formula	space group	system	measured	functional	volume [Å³/atom]
4H-ZnS	-	-	volume = 19.81 Å³/atom (4-layer polytype, diffraction)	Stillinger-Weber (force field)	20
ZnO	P4$_{2}$/mnm, #136	at 6 GPa	ZnO (P63mc) at ambient pressure: volume = 11.80 Å³/atom (diffraction)	PBEsol	12
zinc blende HfC	F$\bar{4}$3m, #216	-	-	PBEsol	16
Ru$_{2}$Ir$_{5}$Co$_{5}$	P3m1, #156	-	-	PET-OMat-S (machine-learned potential)	13
Co$_{4}$GeSi$_{3}$	R3, #146	-	-	PET-OMAD-S (machine-learned potential)	11
ilmenite MgSnO$_{3}$	-	-	-	MACE-MPA-0 (machine-learned potential)	12
TaAl$_{2}$	Fm$\bar{3}$m, #225	-	-	r2SCAN	20
Ba$_{2}$RuNbO$_{6}$	P4/mmm, #123	+2% uniaxial deformation along [110]	-	PBEsol	13
NbNO	I4$_{1}$md, #109	biaxial ε$_{∥}$ = +1.5%, (001) plane	unstrained NbNO (P21/c): volume = 10.65 Å³/atom (diffraction)	PBEsol	13
CdSnPCl	P3m1, #156	-	-	LDA	22
Ga$_{2}$PSb	R3m, #160	biaxial ε$_{∥}$ = +0.5%, (0001) plane	-	PBE	25
hexagonal Co$_{2}$Ge	-	at 20 GPa	-	r2SCAN	10